Calculated properties

crystal	space group	case	theory	remark	result	experiment
Ta2W3	R-3m	-	PBE+rVV10L	-	mean atomic volume 17 Å³/atom	-
Mg2ZnTe3	I-4m2	-	PBEsol	doubtful	length of lattice vector c 19.09 Å	-
aluminium nitride	-	biaxially strained by -1.2% in the (0001) plane	PBEsol	-	lattice strain perpendicular to the (0001) planes 0.723 %	-
rocksalt strontium monosulfide	-	biaxially strained by +2.4% in the (001) plane	PBEsol on HSE06 bands + spin-orbit coupling	-	isotropically averaged electron mobility μe at 300 K 45.69 cm2/V·s; electron mobility (strain-plane average, 300 K) 49.23 cm2/V·s; μe at 300 K (⊥ strained plane) 38.62 cm2/V·s	-
CuCd	P4/mmm	fixed PdCd cell	PBEsol	doubtful	mean Fermi velocity ⟨vF⟩ 13.75 10⁵ m/s	-
δ′-niobium(III) nitride	-	-	PET-OMAD-S (machine-learned potential)	-	mean atomic volume 10 Å³/atom	volume = 10.55 Å³/atom (diffraction)
L12 scandium trialuminide	-	-	PBEsol	-	near-Fermi-level density of states (DOS, window half-width ≈ 0.2 eV) 0.317 states/eV per atom; mean Fermi velocity ⟨vF⟩ 7.364 10⁵ m/s; intraband plasma frequency ωp (isotropic average) 5.753 eV; direction-averaged ρλ 13.13 10⁻¹⁶ Ω m²	-
LuAuSn	F-43m	-	LDA	-	mean atomic volume 23 Å³/atom	volume = 23.58 Å³/atom (diffraction)